Simulation summary

crystal	symmetry	method	volume [Å³/atom]	experiment
tetragonal TiNbIn<sub>2</sub>	#123	r²SCAN	19	-
tetragonal K<sub>2</sub>TcI<sub>6</sub> (potassium hexaiodotechnetate(IV))	#87	r²SCAN+rVV10	38	K2TcI6 (P21/c): volume 38.60 Å³/atom (diffraction)
cubic NbCo<sub>7</sub>	#225	r²SCAN	12	-
monoclinic CuMnFeTe<sub>3</sub>	#9	r²SCAN	28	-
monoclinic ThZr<sub>2</sub>O<sub>6</sub>	#15	r²SCAN	13	-
monoclinic YNbO<sub>4</sub> (yttrium niobate)	#13	GGA-PBEsol	12	YNbO4 (C2/c): volume 12.36 Å³/atom (diffraction)
tetragonal MgCrAs	#129	r²SCAN	18	-
monoclinic BeAlGeN<sub>3</sub>	#9	GGA-PBE	10	-
tetragonal U<sub>2</sub>ScRh<sub>5</sub>B<sub>2</sub>	#127	r²SCAN	15	-
triclinic Ca<sub>3</sub>LaMn<sub>3</sub>O<sub>9</sub>	#1	r²SCAN+U	13	-
MnP-type palladium monosilicide	-	r²SCAN	15	volume 14.65 Å³/atom (diffraction)
tetragonal GdRu<sub>5</sub>Si<sub>3</sub>B	#129	r²SCAN	14	-